Tersoff (force field) gives zincite (OZn) (-1% uniaxial deformation along [0001]) a cell volume per atom of 11.8 Å³ per atom. In experiments on unstrained OZn (P63mc), the volume is 11.80 Å³/atom (diffraction). LDA predicts that GeO2 in No. 205 has a cell volume per atom of 8.7 Å³ per atom. In the lab, GeO2 (P42/mnm) shows a volume of 9.26 Å³/atom (diffraction). SevenNet-l3i5 (machine-learned potential) predicts that Cs2AgYF6 in Fm-3m has a cell volume per atom of 20.7 Å³ per atom. Tersoff (force field) predicts that Ge5Si9 in No. 160 (-0.75% uniaxial deformation along [0001]) has a cell volume per atom of 20.8 Å³ per atom. PBE gives As2BIn2P in No. 119 a cell volume per atom of 22.8 Å³ per atom. Stillinger-Weber (force field) predicts that Cd2S7SeZn6 in No. 8 (ε_biax = +1.5% in the (010) plane) has a cell volume per atom of 21.8 Å³ per atom. PBE predicts that InO3Sc in No. 161 has a cell volume per atom of 12.6 Å³ per atom. PET-OMAD-S (machine-learned potential) predicts that CuScSe4Zn2 in No. 121 has a cell volume per atom of 23.0 Å³ per atom. LDA gives LiAg3 in Pm-3m a cell volume per atom of 15.4 Å³ per atom. MACE-MPA-0 (machine-learned potential) gives CoNiAl2 in Fm-3m a cell volume per atom of 11.8 Å³ per atom. optB88-vdW gives ZrTi4N5 in I4/m a cell volume per atom of 10.2 Å³ per atom. MACE-MPA-0 (machine-learned potential) gives O6Sn2TiZr in No. 99 a cell volume per atom of 15.1 Å³ per atom. WC gives CuPt-ordered In0.5Ga0.5Sb in No. 160 a cell volume per atom of 32.2 Å³ per atom. PBEsol gives CN4Zr5 in No. 166 (at 4 GPa) a cell volume per atom of 11.8 Å³ per atom. SevenNet-l3i5 (machine-learned potential) predicts that As2GaIn2P in No. 8 (ε_biax = +1% in the (001) plane) has a cell volume per atom of 26.9 Å³ per atom. GFN1-xTB (tight binding) predicts that InGaN2 in Cm has a cell volume per atom of 14.9 Å³ per atom. LDA predicts that WMo6CrN8 in Pm (+2% biaxial strain in the (001) plane) has a cell volume per atom of 9.8 Å³ per atom. PBEsol gives Sn2Bi2Te5 in Cm a cell volume per atom of 33.6 Å³ per atom. rev-vdW-DF2 predicts that C3GeSi3Sn in No. 156 has a cell volume per atom of 14.2 Å³ per atom. PET-OMat-S (machine-learned potential) gives Co3GeSi2 in No. 65 (ε_biax = -1% in the (010) plane) a cell volume per atom of 11.3 Å³ per atom. PET-MAD-S 1.6 (machine-learned potential) gives B3N8V3 in No. 174 (-4.5% uniaxial deformation along [1-100]) a cell volume per atom of 9.5 Å³ per atom. PET-OMat-S (machine-learned potential) gives δ-TiH2 in Fm-3m (-0.75% biaxial strain in the (110) plane) a cell volume per atom of 7.2 Å³ per atom. As measured, unstrained TiH2 (Fm-3m) has a volume of 7.42 Å³/atom (diffraction). r2SCAN predicts that HgSTeZn in No. 160 (at 2 GPa) has a cell volume per atom of 26.2 Å³ per atom. revPBE predicts that Cr2F5 in No. 15 (-1.5% uniaxial deformation along [010]) has a cell volume per atom of 13.2 Å³ per atom. In experiments on unstrained Cr2F5 (C2/c), the volume is 12.87 Å³/atom (diffraction). PET-OMAD-S (machine-learned potential) predicts that ordered Zr0.375Ti0.625Si in No. 25 (at 4 GPa) (remark: doubtful: it relaxed to a cell whose proportions differ from the given one's by over 8%) has a cell volume per atom of 14.9 Å³ per atom. PBE predicts that PbSe2Ta in No. 187 (-2% uniaxial deformation along [11-20]) has a cell volume per atom of 24.6 Å³ per atom. Measurements on unstrained PbSe2Ta (P-6m2) find a volume of 23.96 Å³/atom (diffraction). r2SCAN+D3(BJ) predicts that wurtzite AlSb has a cell volume per atom of 29.0 Å³ per atom. Measurements on AlSb (F-43m) find a volume of 28.86 Å³/atom (diffraction). vdW-DF2 gives B7N8Sc in No. 38 a cell volume per atom of 10.4 Å³ per atom. PBEsol predicts that ordered PbSe0.5Te0.5 in No. 123 (at 1.5 GPa) has a cell volume per atom of 30.1 Å³ per atom. PBEsol gives Zn2SeTe in P-4m2 a cell volume per atom of 25.1 Å³ per atom. MACE-MPA-0 (machine-learned potential) predicts that ordered Sn0.5Si0.5O2 in No. 3 (ε_biax = -1.2% in the (100) plane) has a cell volume per atom of 14.5 Å³ per atom. rSCAN predicts that K2Te in Fm-3m has a cell volume per atom of 45.5 Å³ per atom. As measured, it has a volume of 45.15 Å³/atom (diffraction).